Formula; Symmetry; System; Method; Remark; Result; lab value
Ga2B4As3Sb3; P3m1; neutral As vacancy (next to 1 B), 36-atom cell; PBEsol+SOC; -; "largest local magnetic moment (spin contribution) 0.215 Bohr magnetons; maximum absolute site-resolved orbital moment m_orb 0.001 Bohr magnetons"; -
MnNaRb2F6; #139; (100) surface, 8.8 Å film; r2SCAN+rVV10; -; largest local magnetic moment (spin contribution) 3.428 Bohr magnetons; -
GdLa2O3; P-3m1; (10-10) surface, 6.1 Å film; DFT (r2SCAN); doubtful: the result may have an error that comes from the set-up or the analysis; largest local magnetic moment (spin contribution) 6.934 Bohr magnetons; -
CoAuK2O4; #38; -; HISS; -; largest local magnetic moment (spin contribution) 1.782 Bohr magnetons; -
MoZrO4; #65; (100) surface, 13.4 Å film; HISS; -; largest local magnetic moment (spin contribution) 1.252 Bohr magnetons; -
CrScO4; #63; -; HSE12s; -; largest local magnetic moment (spin contribution) 0.873 Bohr magnetons; -
Ni5O8; #12; -; DFT (r2SCAN); not the ground state; largest local magnetic moment (spin contribution) 1.571 Bohr magnetons; -
Mo3Ni2O8; #186; -; DFT (r2SCAN); -; largest local magnetic moment (spin contribution) 1.666 Bohr magnetons; ordered moment 1.1 μB (hexagonal, polar honeycomb M2Mo3O8 type, single crystal, for Ni, 2 K, single-crystal neutron diffraction)
Ag6Au2Mn; #12; (001) surface, 6.0 Å film; DFT (r2SCAN); -; largest local magnetic moment (spin contribution) 4.383 Bohr magnetons; -
Ba2LaRuO6; R-3; Zn substituting for Ru, 1 in 4; PBEsol+SOC; not the ground state; "largest local magnetic moment (spin contribution) 1.642 Bohr magnetons; maximum absolute site-resolved orbital moment m_orb 0.075 Bohr magnetons"; -
NbOI3; C2; Mo substituting for Nb, 1 in 6; hybrid DFT (HSE06); doubtful: the result may have an error that comes from the set-up or the analysis; largest local magnetic moment (spin contribution) 0.495 Bohr magnetons; -
CsFeGaF6; P312; (11-20) surface, 8.1 Å film; hybrid DFT (HSE06); -; largest local magnetic moment (spin contribution) 3.614 Bohr magnetons; -
ReW3S4Se4; #25; -; HSE06+D3(BJ); -; largest local magnetic moment (spin contribution) 0.674 Bohr magnetons; -
Cr3RbCs2Se6; #8; -; r2SCAN+rVV10; -; "largest local magnetic moment (spin contribution) 3.126 Bohr magnetons; formation energy referenced to the R3m phases of RbCrSe2 and CsCrSe2 4.206 meV per atom"; -
Cr2Ti2Li2NaKSe8; #12; -; hybrid DFT (HSE06); -; largest local magnetic moment (spin contribution) 3.199 Bohr magnetons; -
MnZn2N3; Cmc21; -; hybrid DFT (HSE06); not the ground state; largest local magnetic moment (spin contribution) 1.944 Bohr magnetons; -
SrMnZrN3; -; (110) film, about 9 Å thick (on the ordered crystal's own axes), with Pb for the outermost Sr; DFT (PBEsol); doubtful; largest local magnetic moment (spin contribution) 2.002 Bohr magnetons; -
Rb2NiCl5; I4mm; -; hybrid DFT (HSE06); -; largest local magnetic moment (spin contribution) 0.825 Bohr magnetons; -
Sb4STe5; -; As_Te (site 3 of 3) in a sheet, 1 in 10; GAM; -; largest local magnetic moment (spin contribution) 0.148 Bohr magnetons; -
manganese pyrovanadate (Mn2V2O7); #2; -; r2SCAN+rVV10; -; largest local magnetic moment (spin contribution) 4.158 Bohr magnetons; Mn2V2O7 (alpha, triclinic, P-1): ordered moment 5.19 μB (single crystal, for Mn, 4 K, single-crystal neutron diffraction refinement)
K2MnHgCl6; P-1; -; TASK; not the ground state; largest local magnetic moment (spin contribution) 4.603 Bohr magnetons; -
vanadium diselenide (VSe2); #194; -; HISS; -; largest local magnetic moment (spin contribution) 1.763 Bohr magnetons; -
Mn2GeSe4; #121; (101) surface, 10.1 Å film; DFT (PBEsol); not the ground state; largest local magnetic moment (spin contribution) 4.071 Bohr magnetons; -
TbBa2SbO6; #225; (110) surface, 6.0 Å film; HSEsol; -; largest local magnetic moment (spin contribution) 5.816 Bohr magnetons; -